DFT results

CaMg2Zn3 [P4/mmm] by r2SCAN (remark: without LO-TO splitting) => highest zone-center phonon 248 cm⁻¹
InGaAl2P4 [Cm, No. 8], -3% isotropic strain within the (001) plane by PBEsol (remark: without LO-TO splitting) => highest zone-center phonon 462 cm⁻¹
K2PbSb2 [Ibam, No. 72] by HSE06 (remark: without LO-TO splitting) => highest zone-center phonon 156 cm⁻¹
cubic perovskite cesium magnesium trichloride by PBEsol+D3(BJ) (remark: without LO-TO splitting) => highest zone-center phonon 280 cm⁻¹
Al5PSb4 [R3m, No. 160] by PBEsol (remark: without LO-TO splitting) => highest zone-center phonon 414 cm⁻¹
stannite Cu2CdSnSe4 [I-42m], +1.5% uniaxial strain along [001] by r2SCAN (remark: without LO-TO splitting) => highest zone-center phonon 227 cm⁻¹
HfV3P2 [I4mm, No. 107] by r2SCAN (remark: without LO-TO splitting) => highest zone-center phonon 425 cm⁻¹
CaMnRhP2 [I-4m2, No. 119], ε_[100] = -1%, uniaxial by MACE-MPA-0 (machine-learned potential) (remark: without LO-TO splitting) => highest zone-center phonon 325 cm⁻¹
beta-strontium cyanamide by r2SCAN (remark: without LO-TO splitting) => highest zone-center phonon 2071 cm⁻¹
chalcostibite copper antimony disulfide [Pnma, No. 62], ε = -2.4% along [010], all other strain components zero by HSE06 (remark: without LO-TO splitting) => highest zone-center phonon 359 cm⁻¹; vs experiment: CuSbS2 (orthorhombic chalcostibite, Pnma): highest zone-centre phonon = 332 cm⁻¹ (film, Raman spectroscopy)
In2Ga2S3Se [P3m1, No. 156], at a pressure of 3 GPa by HSE06+D3 (remark: without LO-TO splitting) => highest zone-center phonon 351 cm⁻¹
SrYScTe4 [P2/m], +1.6% biaxial strain in the (001) plane by PET-OMAD-S (machine-learned potential) (remark: without LO-TO splitting) => highest zone-center phonon 212 cm⁻¹
Sn5S3Te2 [C2/m] by PBEsol (remark: without LO-TO splitting) => highest zone-center phonon 188 cm⁻¹
triclinic CaGe2O5, +1% isotropic strain within the (100) plane by PET-OMat-S (machine-learned potential) (remark: without LO-TO splitting) => highest zone-center phonon 790 cm⁻¹
Pd3InC [Pm-3m] by r2SCAN (remark: without LO-TO splitting) => highest zone-center phonon 408 cm⁻¹
Sn2Si3C4Ge [R3m, No. 160], at a pressure of 6 GPa by PBEsol (remark: without LO-TO splitting) => highest zone-center phonon 854 cm⁻¹
AlPSiS [P3m1, No. 156] by optB88-vdW (remark: without LO-TO splitting) => highest zone-center phonon 516 cm⁻¹
Cd2MgS2Te [P3m1, No. 156] by PBEsol+D3 (remark: without LO-TO splitting) => highest zone-center phonon 315 cm⁻¹
Cd5Cu [P4/mmm, No. 123] by PBEsol (remark: without LO-TO splitting) => highest zone-center phonon 158 cm⁻¹
TaSnSe2 [P-6m2, No. 187] by rev-vdW-DF2 (remark: without LO-TO splitting) => highest zone-center phonon 274 cm⁻¹
MnP-type WP [Pnma], +2% biaxial strain in the (010) plane by PBEsol (remark: without LO-TO splitting) => highest zone-center phonon 402 cm⁻¹
lead(II) telluride [P6_3/mmc, No. 194], ε_[11-20] = +0.8%, uniaxial by GAM (remark: without LO-TO splitting) => highest zone-center phonon 94 cm⁻¹; vs experiment: unstrained PbTe (rocksalt, Fm-3m): highest zone-centre phonon = 25.81 cm⁻¹ (single crystal, 100 K, inelastic neutron scattering)
Pb3CdSnS5 [R3m, No. 160], ε_[0001] = +0.5%, uniaxial by r2SCAN (remark: without LO-TO splitting) => highest zone-center phonon 246 cm⁻¹
Al3B2P3As2 [R3m], +1.5% biaxial strain in the (0001) plane by PBEsol (remark: without LO-TO splitting) => highest zone-center phonon 734 cm⁻¹